Computed values

According to DFT-r2SCAN, orthorhombic CaSc$_{2}$Ni in Pmc2$_{1}$ has a V/N of 24.9 Å3/atom.

At the DFT-PBEsol level, tetragonal VCo$_{4}$H$_{5}$ in I4/m shows a V/N of 6.2 Å3/atom.

At the DFT-r2SCAN level, rhombohedral Zr$_{2}$CrGe$_{2}$C in R-3m shows a V/N of 16.4 Å3/atom.

At the DFT-r2SCAN level, rhombohedral YIn$_{2}$N$_{3}$ in R3m shows a V/N of 15.5 Å3/atom.

According to DFT-r2SCAN, Sr3SnO4 in Pca21 has a V/N of 17.7 Å3/atom.

At the r²SCAN+rVV10 level, triclinic Bi$_{2}$NbO$_{5}$ in P-1 shows a V/N of 15.2 Å3/atom.

According to r²SCAN+rVV10, orthorhombic Zr$_{2}$(CN$_{2}$)N$_{2}$ in Immm (without spin polarization) has a V/N of 15.1 Å3/atom.

According to r²SCAN+U+rVV10, monoclinic LaVF$_{7}$ in C2/c has a V/N of 13.6 Å3/atom.

Experiment gives Mn2B (I4/mcm) a volume of 9.29 Å³/atom (diffraction). At the DFT-r2SCAN level, hexagonal Mn$_{2}$B in P6$_{2}$22 shows a V/N of 9.2 Å3/atom.

According to DFT-r2SCAN, Mg2Ga2O5 in C2/m has a V/N of 10.0 Å3/atom.

At the DFT-r2SCAN level, tetragonal Y$_{5}$Pt$_{2}$Bi in I4/mcm shows a V/N of 26.2 Å3/atom.

According to r²SCAN+rVV10, orthorhombic Ag$_{2}$TaSbO$_{6}$ in Fmmm has a V/N of 15.8 Å3/atom.

According to DFT-r2SCAN, Ti2RuO in P21/m has a V/N of 12.7 Å3/atom.

According to r²SCAN+rVV10, Ge2Te in P-3m1 has a V/N of 26.3 Å3/atom.

At the DFT-r2SCAN level, Zn2O in Cmc21 shows a V/N of 12.9 Å3/atom.

According to r²SCAN+rVV10, rhombohedral Zn$_{2}$SnSb$_{2}$Te in R3m has a V/N of 30.1 Å3/atom.

According to DFT-r2SCAN, orthorhombic ZnTaN$_{2}$ in Pmma has a V/N of 13.0 Å3/atom.

At the DFT-PBEsol level, orthorhombic CoPdGe in Pnma shows a V/N of 13.0 Å3/atom.

At the r²SCAN+rVV10 level, triclinic Y$_{2}$TaS$_{5}$ in P-1 shows a V/N of 23.4 Å3/atom.

According to DFT-r2SCAN, orthorhombic Cu$_{3}$MoO$_{3}$ in Pmm2 has a V/N of 12.6 Å3/atom.

According to r²SCAN+rVV10, monoclinic Bi$_{2}$SiS$_{5}$ in P2$_{1}$/c has a V/N of 24.7 Å3/atom.

According to r²SCAN+U, Cu3CdMnAsO6 in C2 has a V/N of 12.5 Å3/atom.

According to DFT-r2SCAN, orthorhombic GaHf$_{3}$N$_{5}$ in Cmcm has a V/N of 11.3 Å3/atom.

According to DFT-r2SCAN, orthorhombic SrLaAl in Pnma has a V/N of 33.0 Å3/atom.